DFT results

| compound | space group | case | theory | V/N [A^3/atom] | experiment |
|---|---|---|---|---|---|
| rhombohedral CuTaO3 | R-3c | - | DFT-r2SCAN | 11.0 | - |
| Zr2ON2 | P-3m1 | - | DFT-r2SCAN | 12.1 | - |
| trigonal Zr32O9N27 | P31m | - | DFT-r2SCAN | 12.6 | - |
| tetragonal Th2Pd2Sn | P4/mbm | - | DFT (LDA) | 22.7 | - |
| trigonal CsZr2N3 | P-3m1 | - | DFT-r2SCAN | 15.7 | - |
| yellow-phase RbSnI3 | Pnma | - | r2SCAN+rVV10 | 43.0 | volume = 41.84 Å³/atom (diffraction) |
| ZrSn3O8 | Pmmm | - | DFT-r2SCAN | 12.3 | - |
| orthorhombic CsThSnP3 | Cmcm | - | DFT-r2SCAN | 32.6 | - |
| monoclinic Ba3AlTa2NbO12 | C2/m | - | DFT-HSE06 | 13.4 | - |
| orthorhombic VZn | Cmme | treated as non-magnetic | DFT-r2SCAN | 13.6 | - |
| rhombohedral Ni4Be3Si | R-3m | - | DFT-r2SCAN | 9.3 | - |
| tetragonal Ag16PbMg7Ge8Se32 | P-4 | - | HSEsol | 25.4 | - |